Calculated properties

Compound, Symmetry, Case, Method, Remark, Result, lab value
Fe3Si, "Fm-3m, No. 225", "-3.6% uniaxial strain along [110], other dimensions held", DFT-HSE06, -, mean density of states in a window of roughly ±0.2 eV centred on E_F 0.231 states/eV per atom; spin polarization P close to the Fermi level 2.93 %; highest spin moment of any atom 2.907 μ_B, unstrained Fe3Si (Fm-3m): ordered moment 1.2 μB (for Fe)
InP3Sb4, "Cm, No. 8", on the lattice of InB3Sb4, DFT-PBEsol, -, mean density of states in a window of roughly ±0.2 eV centred on E_F 0.471 states/eV per atom, -
Cd3STe2, "C2, No. 5", -, DFT-PBEsol, doubtful: it relaxed to a cell whose proportions differ from the given one's by over 8%, mean density of states in a window of roughly ±0.2 eV centred on E_F 0.020 states/eV per atom, -
Co2AgAl, P3m1, -, rMS-RPBEl, -, mean density of states in a window of roughly ±0.2 eV centred on E_F 0.578 states/eV per atom; mean carrier speed at the Fermi energy 3.464 10⁵ m/s; spin polarization P close to the Fermi level -41.92 %; highest spin moment of any atom 1.937 μ_B, -
NiPtGe, F-43m, on the lattice of PdPtGe, vdW-DF-cx, -, mean density of states in a window of roughly ±0.2 eV centred on E_F 0.658 states/eV per atom; mean carrier speed at the Fermi energy 4.642 10⁵ m/s; highest spin moment of any atom 0.000 μ_B, -
BaIr, R-3m, at 8 GPa, DFT-r2SCAN, doubtful, mean density of states in a window of roughly ±0.2 eV centred on E_F 0.662 states/eV per atom, -
Cr3V2, "I4/mmm, No. 139", -, DFT-PBEsol, -, mean density of states in a window of roughly ±0.2 eV centred on E_F 0.638 states/eV per atom; arithmetic mean of the Voigt and Reuss shear moduli 88.98 GPa; polycrystalline Young's modulus (Hill) 238.4 GPa; stiffness matrix element C11 459.3 GPa; stiffness matrix element C12 140.8 GPa; stiffness matrix element C13 145.8 GPa, -
Ca2Pt3Ag, R-3m, on the lattice of Ca2Pt3Cu, optB86b-vdW, -, mean density of states in a window of roughly ±0.2 eV centred on E_F 0.566 states/eV per atom, -